rhombohedral PtZr3S6Se2 [R-3m], -0.8% strain applied along the [0001] axis by LAK => calculated minimum direct band gap 0.844 eV
MgCu2In2S5 [P1] by HSE06 => calculated minimum direct band gap 1.151 eV
chalcopyrite AgAlS2, (100) plane strained biaxially by +2% by WC => calculated minimum direct band gap 1.780 eV [experimental value: unstrained AgAlS2 (I-42d): band gap 3.13 eV (single crystal, room-temperature gap)]
cubic Ba2GaVO6 [Fm-3m], in the unit cell of Ba2GaNbO6 by HSE06 => calculated minimum direct band gap 2.848 eV
LiTaO3 [R-3c], +4.5% shear strain between [0001] and [1-100] by r²SCAN => calculated minimum direct band gap 3.753 eV [experimental value: unstrained LiTaO3 (R3c): smallest direct gap 4.9 eV (298 K)]
rhombohedral Cs2LuScSe4 [R-3m] by GGA-PBEsol => calculated minimum direct band gap 1.988 eV
Li2PbSnS2Se2 [P2], +1.5% biaxial strain in the (001) plane, other dimensions held by HSE06 => calculated minimum direct band gap 2.881 eV, total energy per atom referenced to zero strain 2.008 meV/atom, average in-plane normal stress (+ tensile, − compressive) 0.969 GPa
SnSc4Te7 [P-3m1] by HSE06 => calculated minimum direct band gap 1.362 eV
tetragonal TiGeO4 [I-4m2] by HSE06 => calculated minimum direct band gap 4.264 eV
monoclinic C6H8N2O2 [P21/c], (010) plane strained biaxially by +2% by HSE06+D3 => calculated minimum direct band gap 3.386 eV, total energy per atom referenced to zero strain 0.356 meV/atom, average in-plane normal stress (+ tensile, − compressive) 0.581 GPa
cubic KBaP [F-43m] by LDA => calculated minimum direct band gap 1.902 eV
triclinic C20H19NO4 [P-1], (010) plane strained biaxially by -3.6%, remaining dimensions unchanged by RS-DDH => calculated minimum direct band gap 3.714 eV
trigonal ordered Ga0.625Al0.375Se0.625S0.375 [P3m1] by HSE06+D3 => calculated minimum direct band gap 2.400 eV
tetragonal RuIn3 [P42/mnm] by r²SCAN => calculated minimum direct band gap 0.775 eV
rhombohedral ordered Hg0.2Mg0.8Se0.4Te0.6 [R3m] by GGA-PBEsol => calculated minimum direct band gap 0.760 eV
rhombohedral BaNiCl6 [R-3m], external pressure of 2 GPa by M06-SX => calculated minimum direct band gap 1.394 eV, optical transition energy (median) 3.548 eV
trigonal InAl5AsSb5 [P3m1] by HSE06 => calculated minimum direct band gap 0.541 eV
cubic Cs2PbF6 [Fm-3m] by RS-DDH => calculated minimum direct band gap 8.466 eV
tetragonal ordered Cs0.5Li1.5S [P-4m2] by GGA-PBEsol => calculated minimum direct band gap 2.368 eV
trigonal Pb2Cd3SnS6 [P3m1] by r²SCAN => calculated minimum direct band gap 0.864 eV
rhombohedral Pb4GeS2Se3 [R-3m], (11-20) plane strained biaxially by -1% by GGA-PBEsol (remark: doubtful: the gap is so narrow that the bands may be crossed or inverted) => calculated minimum direct band gap 0.112 eV
orthorhombic C6H2Br2N2O [P212121], external pressure of 4 GPa by rev-vdW-DF2 => calculated minimum direct band gap 1.797 eV
hemusite (Cu6SnMoS8), external pressure of 2 GPa by LC-ωPBE => calculated minimum direct band gap 6.759 eV
monoclinic AgNbO3 [C2/m] by HSE06 => calculated minimum direct band gap 3.076 eV [experimental value: AgNbO3 (Pbcm): optical gap 2.8 eV (roughly, at an unstated temperature, by optical absorption, on a polycrystal)]